Formula & Space group & System & Functional & Remark & Theoretical energy gap [eV] & lab value \\
\hline
rhombohedral TiW3S6Se2 & R-3m & - & TASK & - & 0.00 & - \\
B2 ZnZr & - & - & LDA & - & 0.00 & - \\
rhombohedral Sn3S5Se & R3 & - & HSE06 & - & 2.09 & - \\
monoclinic ordered In0.8Al0.2P0.4Sb0.6 & C2 & - & N12 & - & 0.00 & - \\
SbNO & I212121 & -4.5% uniaxial strain along [001] & HSE06 & - & 2.59 & - \\
trigonal TiRuBr6 & P-31m & +0.5% (0001) biaxial strain & LDA & - & 0.58 & - \\
rhombohedral MnGeF4 & R-3m & - & PBEsol+DMFT & - & 5.76 & - \\
orthorhombic AuC6F5 & Cmcm & - & r²SCAN+D3(BJ) & - & 1.98 & - \\
A15 V3Co & - & +3% uniaxial deformation along [110] & LDA (VWN) & - & 0.00 & - \\
Sr2LuInTe4 & Imma & C2/m order with 46% unlike pairs & HSE06 & - & 0.63 & - \\
monoclinic Li2HgSnS2Te2 & C2 & - & LAK & - & 1.60 & - \\
orthorhombic Ru2AgCu3 & Amm2 & -1.5% uniaxial deformation along [001] & r²SCAN+SOC & - & 0.00 & - \\
UPb & I41/amd & - & HSE06 & - & 0.00 & - \\
MgScAlHfO6 & R3 & - & DD-r²SCANH & - & 7.50 & - \\
Sn2MnSe3S3 & Cm & - & HISS & - & 0.20 & - \\
NaInO2 & R-3m & - & HSE06@PBE & - & 3.48 & band gap = 3.9 eV (powder) \\
trirutile MgTa2O6 & - & -4.5% (001) biaxial strain & DSH & - & 5.66 & unstrained MgTa2O6 (P42/mnm): band gap = 4.28 eV (absorption edge in optical transmission) \\
palmierite-type Ba3V2O8 & - & -2% (0001) biaxial strain & evGW@r²SCAN & - & 7.22 & unstrained Ba3V2O8 (R-3m): band gap = 3.8 eV (powder, diffuse reflectance) \\
monoclinic PbCd3S4 & Cc & - & PBE0 & - & 2.54 & - \\
Mg2HfZrCo2Ga2 & P-4m2 & on the lattice of Mg2HfZrRh2Ga2 & GAM & - & 0.00 & - \\
CdAlSbTe & R3m & - & HSE06 & - & 1.58 & - \\
rhombohedral Cd2InSbO6 & R3 & +0.75% uniaxial deformation along [0001] & r²SCAN & - & 1.35 & - \\
hexagonal U3O8 & - & Amm2 symmetry before relaxation & HSE06 & doubtful & 0.00 & U3O8 (Amm2): band gap = 1.89 eV (film, UV-vis spectroscopy) \\
HfW2N & P4/nmm & on the lattice of HfTa2N & HSE06 & - & 0.00 & - \\